{"formula": "Hf₂TiTaO₈", "sg": "No. 3", "xc": "PBEsol", "theoretical energy band gap [eV]": 0.00}
{"formula": "tetragonal spinel LiZnNbO₄", "xc": "LAK", "theoretical energy band gap [eV]": 4.53}
{"formula": "GeSiN₂O", "sg": "No. 8", "case": "biaxially strained by -3.6% in the (001) plane, cell otherwise fixed", "xc": "PBE0", "theoretical energy band gap [eV]": 6.57}
{"formula": "In₂SeS", "sg": "No. 187", "case": "P-6m2 ordered phase, 33% dissimilar pairs", "xc": "r2SCAN+rVV10", "theoretical energy band gap [eV]": 0.83}
{"formula": "SnTi3O8", "sg": "Cmmm", "xc": "r2SCAN0", "theoretical energy band gap [eV]": 4.48}
{"formula": "LuSi2NbO8", "sg": "I-4m2", "case": "+3% biaxial strain in the (001) plane", "xc": "LDA", "theoretical energy band gap [eV]": 2.75}
{"formula": "2H-CuInO₂", "xc": "GW (G0W0@PBE)", "theoretical energy band gap [eV]": 1.53}
{"formula": "Zn₂SSe", "sg": "No. 115", "xc": "GLLB-SC", "theoretical energy band gap [eV]": 2.82}
{"formula": "Ni₅Cu₃In₄", "sg": "No. 156", "case": "ε_[0001] = +2%, uniaxial", "xc": "AM05", "theoretical energy band gap [eV]": 0.00}
{"formula": "beta-Y₂Si₂O₇", "sg": "No. 12", "case": "+1.12% shear deformation between [010] and [100]", "xc": "PBE", "theoretical energy band gap [eV]": 4.90}
{"formula": "PtNi₇Si₈", "sg": "No. 8", "case": "ε_[010] = -1.5%, uniaxial", "xc": "PBE", "theoretical energy band gap [eV]": 0.00}
{"formula": "Pb₂InTaO₆", "sg": "No. 123", "xc": "HSE06@PBE", "theoretical energy band gap [eV]": 3.05}
{"formula": "4H-SiC", "sg": "P63mc", "case": "+3% biaxial strain in the (0001) plane", "xc": "GW (G0W0@PBEsol)", "theoretical energy band gap [eV]": 2.80, "experiment": "unstrained SiC (4H, P63mc): band gap = 3.26 eV (below 5 K)"}
{"formula": "In₃Cu₅O₄", "sg": "No. 8", "xc": "HSE06+D3(BJ)-ATM", "theoretical energy band gap [eV]": 0.00}
{"formula": "YCu", "sg": "Pm-3m", "case": "at 3 GPa", "xc": "SCAN", "theoretical energy band gap [eV]": 0.00, "experiment": "YCu (B2 (CsCl type), Pm-3m) at ambient pressure: band gap = 0 eV (a metal, no gap)"}
{"formula": "C14 ZrOs₂", "xc": "LDA", "theoretical energy band gap [eV]": 0.00, "experiment": "band gap = 0 eV (a metal, no gap)"}